Calculated properties

* K2VCl3F (Immm): PBEsol (remark: not the ground state) mean atomic volume 22.6 Å³ per atom
* Ca2Au2Ga intermetallic (C2/m): HSE12s mean atomic volume 23.6 Å³ per atom
* MoNi6Zn (P4/mmm): PBEsol mean atomic volume 11.2 Å³ per atom
* SrCaHf2O6 (strontium calcium hafnium oxide) (Imm2): MS0 mean atomic volume 13.2 Å³ per atom
* ordered SnSe0.5S1.5 (R-3m), under biaxial strain of -1.2% in the (0001) plane: r2SCAN mean atomic volume 24.1 Å³ per atom
* AgAl intermetallic (Pmma): r2SCAN mean atomic volume 16.3 Å³ per atom; vs measured: AgAl (R-3m): volume 17.18 Å³/atom (diffraction)
* Rb2PbCd2Se4 (rubidium lead cadmium selenide) (C2/m), under uniaxial strain of +1% in the [010] direction: r2SCAN mean atomic volume 31.8 Å³ per atom
* InAl3As2Sb2 (R3m), +3% biaxial strain in the (0001) plane: HSE06 mean atomic volume 28.7 Å³ per atom
* LaAsO4 (lanthanum arsenate) (I41/amd): HSE06 mean atomic volume 14.9 Å³ per atom
* CuZn2GaTe4 (copper zinc gallium telluride) (I-42m), under biaxial strain of -1.6% in the (100) plane: r2SCAN mean atomic volume 27.5 Å³ per atom
* NbVN (niobium vanadium nitride) (P4/nmm): AM05 mean atomic volume 11.4 Å³ per atom
* Cu2Al2Se3Te (C2): PBEsol mean atomic volume 22.6 Å³ per atom
* LaYGeMoO8 (I-4): HSE06 mean atomic volume 12.7 Å³ per atom
* AlB2-type yttrium diboride: MACE-MPA-0 (machine-learned potential) mean atomic volume 11.9 Å³ per atom; vs measured: volume 11.98 Å³/atom (diffraction)
* Ti5TaIr2 intermetallic (P-4m2): PBEsol mean atomic volume 15.4 Å³ per atom
* Sc4AuAg3 (P4/mmm): HSE06 mean atomic volume 20.1 Å³ per atom
* MnP-type platinum silicide, under uniaxial strain of +1% in the [001] direction: r²SCAN+SOC mean atomic volume 15.1 Å³ per atom; vs measured: unstrained PtSi (Pnma): volume 14.79 Å³/atom (diffraction)
* Mo2O2Br7Cl (P1): HSE06+D3(BJ) mean atomic volume 25.1 Å³ per atom
* In2AlAsSb2 (I-4m2), under biaxial strain of +4.5% in the (001) plane: r2SCAN mean atomic volume 32.2 Å³ per atom
* GaAl2P2N (Imm2): PET-OMAD-S+D3(BJ) (machine-learned potential) mean atomic volume 16.3 Å³ per atom
* 3R-molybdenum diselenide: PET-MAD-S 1.6+D3(BJ) (machine-learned potential) mean atomic volume 20.6 Å³ per atom
* Ti3S5Se (R3): LDA mean atomic volume 17.7 Å³ per atom
* GeHfO3 (P21/m): PBEsol mean atomic volume 13.3 Å³ per atom
* Cd2Hg2ZnS5 (cadmium mercury zinc sulfide) (Imm2): PBEsol mean atomic volume 23.8 Å³ per atom
* ordered InP0.5Sb0.5 (C2/m): PET-MAD-S 1.6 (machine-learned potential) mean atomic volume 24.4 Å³ per atom
* In4N3As (P3m1): PBEsol mean atomic volume 18.1 Å³ per atom
* Zn2Hg2STe3 (R3m): Stillinger-Weber (force field) mean atomic volume 28.7 Å³ per atom
* IrPtCu2 (P4mm): PET-OMat-S (machine-learned potential) mean atomic volume 13.5 Å³ per atom
* BaSrCu4O6 (barium strontium copper oxide) (C2/m): PBEsol mean atomic volume 13.9 Å³ per atom
* ordered AlP0.6Sb0.4 (I-4m2): BEEF-vdW mean atomic volume 24.3 Å³ per atom
* cinnabar-type mercuric selenide: HSE06+D3 mean atomic volume 27.2 Å³ per atom; vs measured: HgSe (F-43m): volume 27.98 Å³/atom (diffraction)
* Y2Cu3Al intermetallic (Cm): r2SCAN mean atomic volume 18.5 Å³ per atom